* SnAl2PbO6 in Amm2, no. 38: r2SCAN+rVV10 formation energy from the elements -2.40 eV per atom
* TiLiNaTeO6 in R3, no. 146: HSE a-axis length 5.161 Å, c lattice constant 15.68 Å, volumetric mass density 4.151 g cm⁻³, mean nearest-neighbour (NN) spacing 1.945 Å
* Sn2Ge5Te7 in R-3m, +2% uniaxial strain along [0001]: r²SCAN cell volume per atom 28.4 Å^3/atom
* Sc3InAl2N6 in Amm2, +1.2% uniaxial strain along [010]: PET-OMAD-S (machine-learned potential) cell volume per atom 10.6 Å^3/atom
* BiCa5PO2 in Cm, no. 8: mBEEF cell volume per atom 23.7 Å^3/atom
* barium iron tantalate in P4/mmm, no. 123, -0.8% biaxial strain parallel to (001): BLYP (remark: not the ground state) net magnetization 0.42 μ_B/atom
* Cu3Zn4 in I4/mmm, no. 139: PET-MAD-S 1.6 (machine-learned potential) cell volume per atom 12.7 Å^3/atom
* C10H6S2 in P-1, no. 2, at a pressure of 0.5 GPa: evGW0@r2SCAN calculated VBM–CBM gap 4.59 eV
* CsPbI3 in Cmcm: HSE calculated VBM–CBM gap 3.14 eV
* hexagonal dirubidium hexafluoromanganate, AFM, alternating (0001) planes: LDA+U (remark: doubtful: it includes the strain energy of another functional's geometry) energy relative to the FM-initialized state 0.61 meV per Mn atom
* GaZnFe4 in C2/m, no. 12, ferromagnetic alignment: LDA (VWN) net magnetization 1.43 μ_B/atom
* Cu6Fe2SnS8 in P-4m2, +3% biaxial strain in the (001) plane: r²SCAN (remark: not the ground state) density of states N(E) averaged over approximately E_F ± 0.4 eV 0.429 states/eV per atom, spin polarization P close to the Fermi level 27.85 %, maximum spin magnetic moment on a single atom 3.282 μB, strain energy per atom 9.422 meV per atom, direction-averaged in-plane stress σ_ip (positive for tension) 2.891 GPa
* Sn2GeSeTe2 in P3m1, no. 156, -1% biaxial strain parallel to (0001): r²SCAN calculated VBM–CBM gap 0.34 eV
* VLaS4 in I4_1/a, no. 88: LDA formation energy from the elements -1.34 eV per atom
* C20H16Br4FeS8Se8 in P-1, no. 2: SCAN+rVV10 calculated VBM–CBM gap 0.00 eV
* SnCo2Fe in P4/mmm, no. 123: PBEsol+DMFT largest persistent d-electron local moment in the paramagnet 2.541 μB, instantaneous d-shell moment (maximum over sites) 2.735 μB
* pyrite palladium diselenide, +2% axial strain along [010] at fixed cross-section: LDA calculated VBM–CBM gap 0.00 eV; vs lab value: unstrained PdSe2 (layered pentagonal, Pbca): band gap 0.49 eV (300 K, photoconductor spectral response)
* GaFe3 in Immm, no. 71: TASK density of states N(E) averaged over approximately E_F ± 0.2 eV 0.484 states/eV per atom, mean Fermi velocity ⟨v_F⟩ 4.758 10⁵ m/s, spin polarization P close to the Fermi level -42.35 %, maximum spin magnetic moment on a single atom 2.731 μB; vs lab value: GaFe3 (Fm-3m): ordered moment 2.18 μB (for Fe, 298 K, site D)
* C18H10Cl2As2O4 in P2_1/c, no. 14: r2SCAN+D3(BJ) volumetric mass density 2.090 g cm⁻³, mean nearest-neighbour (NN) spacing 1.234 Å, a-axis length 14.50 Å, b 3.451 Å, c lattice constant 17.87 Å, β angle of the conventional unit cell 114.8 deg
* δ′-niobium(III) nitride in P6_3/mmc, no. 194, +1.5% [11-20] uniaxial strain: optB88-vdW density of states N(E) averaged over approximately E_F ± 0.2 eV 0.217 states/eV per atom, mean Fermi velocity ⟨v_F⟩ 4.355 10⁵ m/s, strain energy per atom 3.590 meV per atom, uniaxial tensile stress (negative in compression) 6.863 GPa
* ScVTa2O8 in P2: HSEsol net magnetization 0.17 μ_B/atom
* C9H11ClN2O in P-1, no. 2, at a pressure of 1 GPa: HISS (remark: doubtful) electron effective mass m* 4.30 m_0
* RbO3I in R3m, no. 160, in the KO3I lattice: HSE calculated minimum direct band gap 3.526 eV; vs lab value: unstrained RbO3I (R3m): optical gap 4.0 eV (at an unstated temperature)
* InScS2 in P6_3/mmc, no. 194, +1% equibiaxial strain in (10-10), other strain components zero: MGGAC hole effective mass (harmonic mean over directions) 0.343 m_0